tetragonal Ni3P by PBE0 -> volume per atom 10.5 Å^3/atom; vs measured: volume = 10.98 Å³/atom (diffraction)